Simulation summary

crystal & space group & system & expt. & theory & remark & result \\
\hline
B2Dy3Ni7 & No. 194 & - & saturation moment per atom = 2.12 μB (4.2 K, at 7 T) & r2SCAN & 4f moments left out & net spin moment 0.00 μB per atom \\
(11-20)-oriented LiNbO3-type GeO3Zn surface & No. 161 & - & - & r2SCAN & - & E_surf 1.31 J m-2 \\
(0001)-oriented H3N2Y3 surface & No. 166 & - & - & r2SCAN & - & E_vac − E_F 3.67 eV \\
(112)-oriented CuGe2Zr surface & No. 129 & - & - & r2SCAN & - & E_surf 1.54 J m-2 \\
(0001)-oriented LiRbSn2 surface & No. 166 & - & - & r2SCAN+rVV10 & - & E_surf 0.39 J m-2 \\
La4Ni13 & No. 166 & - & - & a learned potential, on slabs that it relaxed and DFT didn't & - & weighted surface energy ⟨γ⟩ from the Wulff construction (slabs optimised with an ML potential, not with DFT) 1.27 J m-2; relative area of the predominant {hkl} family on the equilibrium crystal shape (ECS), from MLIP-optimized slabs without DFT reoptimization 44 %; Wulff shape flatness (MLIP-relaxed slabs, no DFT relaxation) 2.06; equilibrium crystal shape (ECS) elongation from MLFF-relaxed slabs without DFT relaxation 1; sphericity Ψ of the Wulff construction from slabs optimized with a machine-learned interatomic potential and not with DFT 0.86 \\
Be2H6Ru & No. 12 & - & - & HSE06 & - & calculated E_g^dir 4.59 eV; calculated fundamental gap including spin–orbit effects 4.11 eV \\
Al7PbS13Tl3 & No. 161 & - & - & HSE06 with spin-orbit coupling & - & Rashba contribution to the spin texture at the conduction band edge (HSE06) 0.00 %; HSE06 VBM valley splitting 0.000 meV; difference between the minimum direct gap and the fundamental gap (HSE06+SOC) 0.00 eV \\
BaO4SrTi & No. 129 & - & - & r2SCAN & - & net spin moment 0.00 μB per atom \\
Cu2Ge2S4Se4W & No. 111 & - & - & r2SCAN & - & average volume per atom 24.7 A^3/atom \\
Li2BaSrSb2 & Pmc21 & - & - & r2SCAN & - & calculated E_g^dir 0.92 eV; calculated fundamental gap including spin–orbit effects 0.76 eV \\
perovskite MnO3Sm & - & double counting: following, kelvin: 600 & - & PBEsol+DMFT at 600 K & 4f levels left out & magnetic-ion PDOS normalized to the total DOS at the poorer DMFT gap edge (0 when the gap is absent or determined by a wide band) 65 % \\
HfMoO6Ta & No. 163 & - & - & r2SCAN+U+rVV10 & - & average volume per atom 11.9 A^3/atom \\
In6Ni12TaTe12 & No. 2 & - & - & r2SCAN+rVV10 & - & ΔE_f -0.23 eV atom⁻¹ \\
SiTe3Y & No. 2 & - & - & DD-RSH-CAM with spin-orbit coupling & - & calculated band gap 1.92 eV \\
O12Sc5Tl3 & No. 148 & neutral oxygen vacancy (V_O) & - & r2SCAN & - & change in net spin moment caused by a single vacancy 0.00 μ_B \\
CN2O2Tm2 & No. 164 & - & - & HSE06 & 4f levels left out & calculated E_g^dir 5.29 eV \\
AgBi2TaTe2O10 & P-1 & (001) surface & - & r2SCAN & - & E_surf 0.21 J m-2 \\
BeTe2Zn & No. 122 & - & - & r2SCAN+rVV10 & - & compression modulus 57 GPa \\
AlGdO3 perovskite & - & - & optical gap = 7.08 eV (host exciton energy) & r2SCAN & - & calculated band gap 4.64 eV \\
K4Mo2O12TlV & No. 147 & - & - & r2SCAN & - & D_calc 3.66 g/cm^3; energy above the lowest-energy combination of other phases 34 meV atom⁻¹; atomisation energy per atom 4.90 eV atom⁻¹ \\
Ba4CaGe2 & No. 15 & - & - & PBEsol & - & ΔE_f -0.45 eV atom⁻¹ \\
BaRh2Sn & No. 194 & - & - & r2SCAN & - & D_calc 7.57 g/cm^3; atomisation energy per atom 4.53 eV atom⁻¹; DOS at E_F 0.645 per eV per atom \\
(100)-oriented MnO surface & No. 119 & - & - & r2SCAN & - & r2SCAN-calculated energy of nondissociative adsorption of H2 -0.13 eV \\
(103)-oriented Co2FePd3 surface & No. 123 & - & - & r2SCAN & - & E_vac − E_F 4.81 eV \\
Ag2S & Cmcm & - & Ag2S (P21/c): cohesive energy = 3.03 eV per atom (heats of formation); Ag2S (acanthite, P21/c): density = 7.2 g/cm³ & r2SCAN+rVV10 & - & D_calc 7.09 g/cm^3; energy above the lowest-energy combination of other phases -46 meV atom⁻¹; atomisation energy per atom 3.25 eV atom⁻¹ \\
Au14Ge10Ni27 & No. 147 & - & - & r2SCAN & - & average volume per atom 13.1 A^3/atom \\
Mn2GaCrS4 & P21/m & - & - & r2SCAN & - & D_calc 3.55 g/cm^3; atomisation energy per atom 3.95 eV atom⁻¹ \\
In2O2Sc & No. 166 & - & - & r2SCAN & - & D_calc 6.12 g/cm^3; energy above the lowest-energy combination of other phases 208 meV atom⁻¹; atomisation energy per atom 4.93 eV atom⁻¹; DOS at E_F 0.15 per eV per atom \\
Cd3Pt & No. 221 & - & - & r2SCAN & - & calculated band gap 0.00 eV \\
Se3Te6TlZn8 & No. 1 & - & - & r2SCAN & - & ion-clamped dielectric constant (r²SCAN) 8.57 \\
Ag3NaO24Ru2S6 & No. 12 & - & - & r2SCAN & - & ΔE_f -1.23 eV atom⁻¹ \\